Computed values

Within PET-OMat-S+D3(BJ) (machine-learned potential), C$_{6}$H$_{4}$ClNO$_{2}$ (P1, #1) (pressure: 6 GPa) is found to have a wavenumber of the lowest-lying optical phonon at the Brillouin zone centre (negative if imaginary) of 101.7 cm-1. CrNbF$_{6}$ (P4/mmm, #123) (FM) was studied in optB88-vdW (remark: doubtful: the cell isn't fully relaxed), where its volume equals 16.0 A^3/atom. When CrNbF6 (I4/mmm) is measured, the volume is 16.22 Å³/atom (293 K, diffraction). Within rev-vdW-DF2, PbSnO$_{3}$ (C2/m, #12) (+0.75% biaxial strain parallel to (001)) is found to have an energy relative to the unstrained structure of 0.887 meV/atom and a half-trace of the in-plane stress tensor (compression negative) of 1.418 GPa. Within DFT-PBEsol, Fe2Co2Ni5Au3 (Cm) is found to have a calculated electronic band gap of 0.00 eV. Within DFT (r2SCAN), Ho$_{2}$CN$_{2}$O$_{2}$ (P$\bar{3}$m1, #164) (pressure: 20 GPa) (remark: doubtful) is found to have a hole eff. mass (directional harmonic avg.) of 6.534 m₀. Within LDA (VWN), NpAl$_{3}$ (Pm$\bar{3}$m, #221) (+4.5% strain along [110], no Poisson relaxation) (remark: not the ground state) is found to have a magnetic moment per atom of 0.97 μ_B/atom. C$_{17}$H$_{22}$B$_{10}$ (P$\bar{1}$, #2) (pressure: 1 GPa) was studied in DFT (LDA) (remark: doubtful), where its hole eff. mass (directional harmonic avg.) equals 3.753 m₀. Within SG4, CoCu$_{3}$Al$_{6}$ (P3m1, #156) is found to have an average DOS within approximately ±0.2 eV of the Fermi level of 0.194 states/eV per atom. Within DFT (r2SCAN), Ni2VTaO6 (R3) (remark: doubtful) is found to have an average electron effective mass of 8.00 m₀. Within DFT (r2SCAN), Zn$_{2}$ScPd$_{3}$ (P4/mmm, #123) is found to have a volume of 15.3 A^3/atom. Within WC, Ca2HfBiO6 (R3) (+1% uniaxial strain along [1-100]) is found to have an average DOS within approximately ±0.2 eV of the Fermi level of 0.372 states/eV per atom. Nb5Se2 (I4/mmm) was studied in optPBE-vdW, where its average DOS within approximately ±0.2 eV of the Fermi level equals 0.809 states/eV per atom. Be$_{2}$Mg$_{3}$Se$_{2}$Te$_{3}$ (R3m, #160) (+1% biaxial strain parallel to (0001)) was studied in DFT-PBEsol, where its average electron effective mass equals 0.22 m₀. SrBi$_{2}$O$_{6}$ (P$\bar{3}$1m, #162) was studied in DFT (r2SCAN), where its volume equals 16.1 A^3/atom. When it is measured, the volume is 15.77 Å³/atom (diffraction). Within AM05, Sc$_{5}$PtAu$_{4}$ (P4/mmm, #123) (remark: doubtful: it includes the strain energy of another functional's geometry) is found to have a heat of formation of -0.89 eV per atom. RbSbTe2 (R3m) was studied in DFT (r2SCAN), where its volume equals 37.8 A^3/atom. Within hybrid DFT (HSE06), CoAg$_{7}$ (Fm$\bar{3}$m, #225) (fixed CoPd$_{7}$ cell) is found to have a magnetic moment per atom of 0.25 μ_B/atom. Pd$_{2}$AuCuSn$_{4}$ (P$\bar{3}$m1, #164) was studied in hybrid DFT (HSE06) (remark: without LO-TO splitting), where its ω$_{max}$(Γ) equals 208 cm-1. VPt$_{3}$ (Pmmn, #59) (fixed NbPt$_{3}$ cell) was studied in DFT (r2SCAN), where its average nearest-neighbour interatomic distance equals 2.756 Å and its average distance from the V site to its 12 nearest neighbors equals 2.803 Å. Within DFT (r2SCAN), LaFe$_{2}$Ga (P6$_{3}$/mmc, #194) (opposite spins on successive (11$\bar{2}$0) layers) is found to have a magnetic moment per atom of 0.00 μ_B/atom. An ultrathin sheet of TaS$_{2}$ was studied in CHGNet 0.3.0 (machine-learned potential), where its wavenumber of the lowest-lying optical phonon at the Brillouin zone centre (negative if imaginary) equals 86.07 cm-1. Within DFT-PBEsol, Fe$_{4}$IrPdSi$_{2}$ (P$\bar{4}$m2, #115) is found to have a density of 9.977 g/cm³, an average nearest-neighbour interatomic distance of 2.495 Å, an a of 4.062 Å, a unit cell dimension c of 5.832 Å and an average distance from the Pd site to its 8 nearest neighbors of 2.508 Å. In$_{4}$B$_{3}$P$_{7}$ (Imm2, #44) (pressure: 3 GPa) was studied in hybrid DFT (HSE06), where its calculated E$_{g}$^dir equals 1.109 eV. Mn$_{8}$Te$_{3}$Se$_{5}$ (Cm, #8) (fixed Zn$_{8}$Te$_{3}$Se$_{5}$ cell) was studied in r2SCAN+rVV10, where its average DOS within approximately ±0.4 eV of the Fermi level equals 0.321 states/eV per atom, its DOS spin polarization near E$_{F}$ equals -17.01 % and its maximum spin magnetic moment on a single atom equals 4.407 μB. Within PET-MAD-S 1.6 (machine-learned potential), Pt$_{3}$AgCu$_{4}$ (Pmm2, #25) (uniaxial strain ε = -3% along [010]) is found to have a volume of 13.8 A^3/atom. Within M06-SX, Ca$_{3}$MoO$_{6}$ (C2/m, #12) is found to have a calculated electronic band gap of 4.33 eV. MgHg$_{2}$Zn$_{2}$S$_{5}$ (C222$_{1}$, #20) was studied in DFT (LDA), where its hole eff. mass (directional harmonic avg.) equals 0.326 m₀. Within DFT (r2SCAN), LiAgBi2Se4 (P2/m) is found to have a volume of 24.6 A^3/atom. Within DFT-PBEsol, NbIr2Al6 (Fmmm) is found to have a density of 8.058 g/cm³, an average nearest-neighbour interatomic distance of 2.609 Å, an a of 4.546 Å, a unit cell dimension b of 8.439 Å, a unit cell dimension c of 13.73 Å and an average distance from the Ir site to its 14 nearest neighbors of 2.840 Å. Within DFT-PBEsol, Zr$_{6}$GaP$_{2}$ (P$\bar{6}$2m, #189) (+1.5% biaxial strain parallel to (0001)) is found to have a calculated electronic band gap of 0.00 eV. Ti2V2C3 (R-3m) was studied in PET-OMat-S (machine-learned potential) (remark: doubtful: the cell is unstable against strain in DFT), where its incompressibility equals 194 GPa. Within PET-OMat-S (machine-learned potential), ReCr$_{8}$ (I4/mmm, #139) is found to have a wavenumber of the lowest-lying optical phonon at the Brillouin zone centre (negative if imaginary) of 136.3 cm-1.